Simulation summary

With r2SCAN meta-GGA, we obtain for CdGeAsSb (space group Cc) (-1% biaxial strain in the (100) plane) (remark: doubtful: the gap is so narrow that the bands may be crossed or inverted) a calculated energy band gap of 0.05 eV.
Calculations on AuSc₂Mg (space group Fm3̄m) with DFT-LDA yield a calculated energy band gap of 0.00 eV.
Calculations on CdCsSbCl₆ (space group P312) with HSE06 hybrid DFT yield a calculated energy band gap of 4.36 eV.
With HSE06 hybrid DFT, we obtain for Sn₅HfSe₁₂ (space group C2) (remark: doubtful: it relaxed to a cell whose proportions differ from the given one's by over 8%) a calculated energy band gap of 2.08 eV.
Calculations on GaAl2N3 (space group Imm2) (at 6 GPa) with HSE06 hybrid DFT yield a calculated energy band gap of 4.56 eV. In experiments on GaAl2N3 (alloy, P63mc), the band gap is 4.87 eV (film, optical transmittance and reflectance).
Calculations on NbTaAsSb (space group Pmm2) with r2SCAN meta-GGA yield a calculated energy band gap of 0.00 eV.
Calculations on Fr2CdTe2 (space group Ibam) with TPSSh yield a calculated energy band gap of 2.45 eV.
Calculations on Ta2Mn3Be (space group R-3m) with HSE06 hybrid DFT yield a calculated energy band gap of 0.00 eV.